formula & symmetry & system & experimental value & functional & remark & result \\
\hline
ScInSb$_2$S$_6$ & R3m & biaxially strained by -3% in the (0001) plane & - & r2SCAN+rVV10 & - & lattice parameter along the a axis 3.705 Å; c-axis length 56.31 Å; mass density 4.433 g/cm^3; average nearest-neighbor distance ⟨d$_{NN}$⟩ 2.597 Å; shortest Sc–neighbor distance in the first coordination shell 2.465 Å; first-shell Sc bond distance (max.) 2.733 Å \\
HfZrSe$_3$Te & P3m1 & -2.25% axial strain along [1-100] at fixed cross-section & - & DFT (PBEsol) & - & D(E) averaged from about 0.2 eV below to about 0.2 eV above E$_F$ 0.197 states/eV per atom \\
Al$_2$WO$_6$ & P-31m & biaxially strained by -3.6% in the (0001) plane & - & r2SCAN+D3(BJ)-ATM & - & volume 8.8 Å³/atom \\
Ga3Al2N2As3 & I-4m2 & on the lattice of Ga3Al2N2P3 & - & mBEEF & - & D(E) averaged from about 0.2 eV below to about 0.2 eV above E$_F$ 0.058 states/eV per atom \\
Na$_2$NbO$_3$F & I4mm & - & - & hybrid DFT (HSE06) & - & calculated band gap 3.23 eV \\
Y$_2$SeS$_2$ & C2/m & - & - & DFT (PBEsol) & - & ε$_s$ 16.7 \\
VCo & Pm-3m & - & - & HSEsol & - & volume 11.9 Å³/atom \\
ditantalum silicide & I4/mcm & - & band gap 0 eV (metallic, no gap) & TM & - & calculated band gap 0.00 eV \\
GaAlNAs & P-4m2 & - & - & optB88-vdW & - & D(E) averaged from about 0.2 eV below to about 0.2 eV above E$_F$ 0.125 states/eV per atom \\
AgTlGeF$_6$ & P312 & biaxially strained by -4.5% in the (0001) plane & - & SevenNet-0 (machine-learned potential) & - & volume 18.5 Å³/atom \\
RbAgZnS$_2$ & C2/c & constrained to the RbNaZnS$_2$ lattice & unstrained RbAgZnS2 (alloy, I4/mmm): band gap 2.05 eV (UV-vis diffuse reflectance) & DD-RSH-CAM & - & calculated direct band gap 2.738 eV \\
Tl2In2Br5Cl & P1 & - & - & DFT (r2SCAN) & doubtful & hole effective mass (harmonic mean over directions) 1.013 m_0 \\